{"formula": "rhombohedral LaCdPS", "sg": "R3̄m, rhombohedral", "case": "+5.4% shear strain between [0001] and [1-100]", "xc": "HSE12", "computed smallest valence-to-conduction band gap at the same k-point [eV]": 1.674}
{"formula": "tetragonal intermetallic Nb₂Ag", "sg": "I4/mmm, tetragonal", "xc": "PBEsol+DMFT", "largest screened d-shell local moment in the paramagnetic phase [μ_B]": 0.104, "maximum instantaneous local moment of a d shell [μ_B]": 1.749, "quasiparticle mass enhancement": 1.112}
{"formula": "coesite (SiO2)", "sg": "C2/c", "case": "+1% biaxial strain in the (100) plane", "measured": "unstrained SiO2 (phase not stated): band gap = 9.0 eV (300 K)", "xc": "mBJ", "computed band gap [eV]": 8.02}
{"formula": "trigonal magnesium niobium oxide (MgNb₂O₆)", "sg": "P3̄1m, trigonal", "measured": "MgNb2O6 (Pbcn): optical gap = 4.2 eV (single crystal, 15 K, optical absorption edge)", "xc": "HSE", "computed band gap [eV]": 4.76}